Calculated properties

DFT (r2SCAN) gives an Al₂Ga₂Ni₃(001) slab [I4/mmm] (without spin polarization) a work function φ of 4.10 eV.
DFT (r2SCAN) gives a Re₃WZr₂(02-21) slab [R-3m] a work function φ of 4.08 eV.
DFT (r2SCAN) gives an Al₃Os₂(001) slab [I4/mmm] a work function φ of 3.22 eV.
DFT (r2SCAN) gives an Au₂AgZr₆(133) slab [Fmmm] a work function φ of 3.89 eV.
DFT (r2SCAN) predicts that the (112) surface of alpha-ThSi2-type LaSi2 [I41/amd] has a work function φ of 3.69 eV.
r2SCAN+rVV10 gives the (100) surface of Zn4Sb2Te3 [I41/amd] a work function φ of 4.86 eV.
r2SCAN+rVV10 predicts that a GaCsC₉Te₂(001) slab [C2/m] has a work function φ of 4.31 eV.
DFT (r2SCAN) predicts that a CuNi₃Mg₂(0001) slab [R-3m] (without spin polarization) has a work function φ of 3.52 eV.
DFT (r2SCAN) predicts that a Ni₅Sc₆(100) slab [Immm] (without spin polarization) has a work function φ of 3.55 eV.
DFT (r2SCAN) predicts that a WV₂(10-10) slab [P-3m1] has a work function φ of 3.90 eV.
DFT (r2SCAN) gives a RuV₂(114) slab [I4/mmm] a work function φ of 4.00 eV.
DFT (r2SCAN) gives a L12 titanium trialuminide(111) slab [Pm-3m] a work function φ of 4.42 eV.
DFT (r2SCAN) gives a SnNbRu₂(114) slab [I4/mmm] a work function φ of 4.14 eV.
DFT (r2SCAN) predicts that a fluorite-type cobalt disilicide(111) slab [Fm-3m] (without spin polarization) has a work function φ of 5.24 eV. In the lab, CoSi2 (Fm-3m) shows a work function of 4.77 eV (photoemission in ultrahigh vacuum).
DFT (PBEsol) gives a Sc₃Lu₂O₇(31-1) slab [C2/m] a work function φ of 1.73 eV.
DFT (r2SCAN) gives the (10-12) surface of La2Th3Ge3C [P63/mcm] a work function φ of 3.01 eV.